Simulation summary

compound & space group & case & lab value & functional & remark & result \\
\hline
rhombohedral GaScAs2 & R3m, No. 160 & - & - & PBE & - & volume per atom 26 Å³ per atom \\
orthorhombic BaSrTi2O6 & Pmma, No. 51 & (2,2) superlattice & - & r2SCAN & - & volume per atom 12 Å³ per atom \\
rhombohedral Sn2ZrRuO6 & R3m, No. 160 & - & - & PBE & doubtful & DOS spin polarization near EF -67.34 % \\
Bi2S3 & - & nanosheet & - & HSE06@PBE & - & CBM depth below vacuum 5.1 eV \\
orthorhombic TaWSiGe & Pmm2, No. 25 & (1,1) superlattice & - & PBE & - & ρ 11.99 g/cm3; average nearest-neighbor distance 2.589 Å; cell length a 3.088 Å; b lattice parameter 7.621 Å; c-axis length 5.477 Å; mean W–neighbor distance (6 nearest neighbors) 2.575 Å \\
rhombohedral Cs2Pb2Br3Cl3 & R-3m, No. 166 & (1,1) superlattice & - & PBEsol & - & me* 0.22 m₀ \\
monoclinic SrCaN & P2/c, No. 13 & (2,2) superlattice & - & PBEsol & - & volume per atom 26 Å³ per atom \\
hexagonal PbGeC2 & P63mc, No. 186 & - & - & PET-OMat-S (machine-learned potential) & - & G_VRH 82.59 GPa; Young's modulus (Voigt–Reuss–Hill average) 202.3 GPa; elastic stiffness constant C11 235.9 GPa; elastic stiffness constant C12 72.38 GPa; elastic stiffness constant C13 48.32 GPa; elastic stiffness constant C33 293.4 GPa \\
Pd & - & - & volume = 14.75 Å³/atom (diffraction) & PBEsol & - & volume per atom 15 Å³ per atom \\
BiSbSeTe2 & - & nanosheet, bilayer, 180° twist, Te on top of Sb & - & HSE06 & - & calculated band gap Eg 0.7 eV \\
GaSe & - & nanosheet, parallel bilayer, Se-on-Se stacking & - & PBE+D3(BJ) & - & bilayer E_bind per unit area 0.196 J m-2 \\
orthorhombic TiNbCuRuAl4 & Pmm2, No. 25 & (1,1) superlattice & - & PET-OMAD-S (machine-learned potential) & - & max. Γ phonon freq. (computed cell) 382.6 cm⁻¹ \\
tetragonal In2NAs & P-4m2, No. 115 & - & - & optB88-vdW & - & formation energy 0.1 eV per atom \\
TiSe2 & - & sheet, two layers, parallel, Se over a deeper Se & - & LDA & doubtful & work function φ 5.6 eV \\
Mn2AsP & Pmc21 & 1 + 1 superlattice & - & LDA & - & DOS within ~0.4 eV of EF 0.666 states/eV per atom; DOS spin polarization near EF -34.88 %; largest on-site spin moment 1.463 μ_B \\
trigonal CoCu & P-3m1, No. 164 & - & - & LDA & doubtful: it includes the strain energy of another functional's geometry & formation energy 0.1 eV per atom \\
trigonal ordered MoS0.5Se1.5 & P3m1, No. 156 & - & - & LDA & - & volume per atom 19 Å³ per atom \\
monoclinic SnGeTeSe & Cm, No. 8 & (2,2) superlattice & - & PET-MAD-S 1.6 (machine-learned potential) & - & volume per atom 28 Å³ per atom \\
MoGeSi & I4mm & - & - & SevenNet-l3i5 (machine-learned potential) & - & volume per atom 15 Å³ per atom \\
monoclinic ScAlIn2N4 & P2/m, No. 10 & (1,1) superlattice & - & PET-OMat-S (machine-learned potential) & - & G_VRH 101.1 GPa; Young's modulus (Voigt–Reuss–Hill average) 255.6 GPa \\
trigonal WVSeSTe2 & P3m1, No. 156 & (1,1) superlattice & - & vdW-DF-C09 & - & volume per atom 22 Å³ per atom \\
MoSTe & - & nanosheet, parallel bilayer, S-on-Mo stacking & - & optB88-vdW & doubtful & work function φ 3.7 eV \\
WS2 & - & sheet, two layers, turned 180°, S over W & - & LDA & - & CBM depth below vacuum 3.8 eV \\
CdCl2 & - & sheet & - & SCAN & - & CBM depth below vacuum 3.8 eV \\